First-principles data

ordered PtSe0.75S0.25 (Pm-3m); SevenNet-l3i5 (machine-learned potential); volume: 18.1 Å³/atom
ordered W0.5Mo0.5Ge (P-6m2); GGA-PBEsol; volume: 15.6 Å³/atom
MgLa2O4 (Cmce); PET-OMat-S (machine-learned potential); volume: 14.1 Å³/atom
Ba2Se3 (I41md); HSE; volume: 32.5 Å³/atom
LaO2 (P-1); SevenNet-l3i5 (machine-learned potential); volume: 16.5 Å³/atom
In3AlAsSb3 (Cm); GGA-PBEsol; volume: 31.7 Å³/atom
RuCd6 (Fm-3m); GGA-PBEsol; volume: 20.1 Å³/atom
Rb2SiH5F (I4mm); LDA; volume: 13.6 Å³/atom
Ba4SrAu (P21/m); GGA-PBEsol; volume: 49.7 Å³/atom
Mn2CrCGe (I4/mcm); GGA-PBEsol (remark: doubtful); volume: 10.7 Å³/atom
HfZr2Se2Te4 (Cm); rev-vdW-DF2; volume: 28.5 Å³/atom
ZrGe2 (P2_1/m); SevenNet-l3i5 (machine-learned potential); volume: 18.6 Å³/atom; vs experimental value: ZrGe2 (Cmcm): volume 17.78 Å³/atom (diffraction)
Nb5Ru (P4/mmm); PET-OMat-S (machine-learned potential); volume: 17.5 Å³/atom
chalcopyrite AgInSe2 (I-42d); r²SCAN; volume: 28.1 Å³/atom; vs experimental value: volume 27.00 Å³/atom (diffraction)
Co10InRh3Ni2 (Pm); r²SCAN; volume: 12.1 Å³/atom
LaN2 (C2/c); r²SCAN; volume: 14.7 Å³/atom